First-principles data

According to r²SCAN+rVV10, RbAlSi in P6_3/mmc has an energy of formation of -0.08 eV/atom.
At the r²SCAN+rVV10 level, RbTaTe3 in P6_3/mmc shows an energy of formation of -0.68 eV/atom.
At the r²SCAN level, Heusler Pd2ZrIn shows an energy of formation of -0.75 eV/atom.
According to r²SCAN+rVV10, Li2CuN in Cmcm has an energy of formation of -0.36 eV/atom.
According to r²SCAN+rVV10, AgSbTe in Pnma has an energy of formation of -0.01 eV/atom.
According to PBEsol, Na2BeC4 in P4_2/nmc has an energy of formation of 0.33 eV/atom.
At the r²SCAN+U level, Cr2VMoO8 in C2 shows an energy of formation of -2.24 eV/atom.
In experiments on TiS2 (P-3m1), the formation enthalpy is -426.9 kJ/mol (powder, combustion calorimetry). At the HSE06 level, cubic titanium(IV) sulfide shows an energy of formation of -1.43 eV/atom.
Experimentally, CaHfO3 (Pnma) has a formation enthalpy of -425.1 kcal/mol (298 K). At the r²SCAN+rVV10 level, orthorhombic calcium hafnate in Pnma shows an energy of formation of -3.71 eV/atom.
At the r²SCAN level, Tl2SrO4 in Fd-3m shows an energy of formation of -1.43 eV/atom.
According to r²SCAN, Sc2NiPtP2 in Pmn2_1 has an energy of formation of -1.30 eV/atom.
According to r²SCAN, LiLa(SO4)2 in P-3m1 has an energy of formation of -2.24 eV/atom.
At the r²SCAN level, YCo4Ga in P-6m2 shows an energy of formation of -0.18 eV/atom.
According to PBE, Eu5Au11In4 in I4/m has an energy of formation of -0.62 eV/atom.
At the r²SCAN+U level, CoMnFeO4 in Imma shows an energy of formation of -1.69 eV/atom.
At the r²SCAN+rVV10 level, Cs2KAgO2 in Pnnm shows an energy of formation of -1.05 eV/atom.
At the r²SCAN+rVV10 level, Ba2BiCuSe4 in Amm2 shows an energy of formation of -1.35 eV/atom.
According to r²SCAN, KPb3 in Pm-3m has an energy of formation of -0.12 eV/atom.
At the r²SCAN level, Pt4Cu3Al in Im-3m shows an energy of formation of -0.45 eV/atom.
According to r²SCAN, Sr3CoFeO7 in I4mm has an energy of formation of -2.29 eV/atom.
At the r²SCAN+rVV10 level, ZrCuSiAs in P4/nmm shows an energy of formation of -0.70 eV/atom.
At the HSEsol level, ZrSnTe in P4/nmm shows an energy of formation of -0.87 eV/atom.
According to r²SCAN, Ca3Pd4As4 in Pmmm has an energy of formation of -0.96 eV/atom.
According to r²SCAN+rVV10, Au6SBr2 in Pmm2 has an energy of formation of -0.01 eV/atom.
At the r²SCAN+rVV10 level, GdCu2I5 in C2/c shows an energy of formation of -0.87 eV/atom.
At the r²SCAN level, Cs5Pb3F15 in R3m shows an energy of formation of -2.65 eV/atom.
According to r²SCAN+U+rVV10, Ca2Mn(AsO4)2·2H2O in P2_1/c has an energy of formation of -1.97 eV/atom.
At the r²SCAN+rVV10 level, K5I4Br in Immm shows an energy of formation of -1.75 eV/atom.
At the r²SCAN+rVV10 level, Ca(HSO4)2·H2O in C2/c shows an energy of formation of -1.63 eV/atom.
According to r²SCAN, Rh3IrBiSb3 in Pm has an energy of formation of -0.35 eV/atom.
At the HSE06 level, LiMgAlF6 in P312 shows an energy of formation of -3.54 eV/atom.
At the r²SCAN+U level, CsGaO2 in Ima2 (NSP calculation) shows an energy of formation of -2.06 eV/atom.